| compound | space group | functional | atomic volume [Å³/atom] | measured |
|---|---|---|---|---|
| rock-salt calcium sulfide | No. 225 | rev-vdW-DF2 | 22.7 | volume 23.03 Å³/atom (diffraction) |
| LaLu₃O₆ | No. 146 | r2SCANh | 14.3 | - |
| Cr₃CsS₂Se₃ | No. 11 | PBE | 21.9 | - |
| CALYO | No. 36 | r2SCAN | 11.2 | - |
| CuF₆V | No. 14 | r2SCAN+U+rVV10 | 11.7 | - |
| BrFeMoO₄ | No. 8 | r2SCAN+U+rVV10 | 17.0 | - |
| K₂O₁₁P₄ | No. 5 | r2SCAN | 16.5 | - |
| CaF₆Pd | No. 148 | r2SCAN+U | 14.2 | volume 14.18 Å³/atom (diffraction) |
| triplite manganese(II) phosphate fluoride | - | r2SCAN+rVV10 | 11.8 | volume 11.92 Å³/atom (diffraction) |
| boron oxyfluoride | No. 62 | r2SCAN+rVV10 | 10.3 | - |
| AgCuF₄ | No. 2 | r2SCAN | 13.2 | - |
| strontium nitride bromide | No. 166 | r2SCAN+rVV10 | 24.1 | volume 24.37 Å³/atom (diffraction) |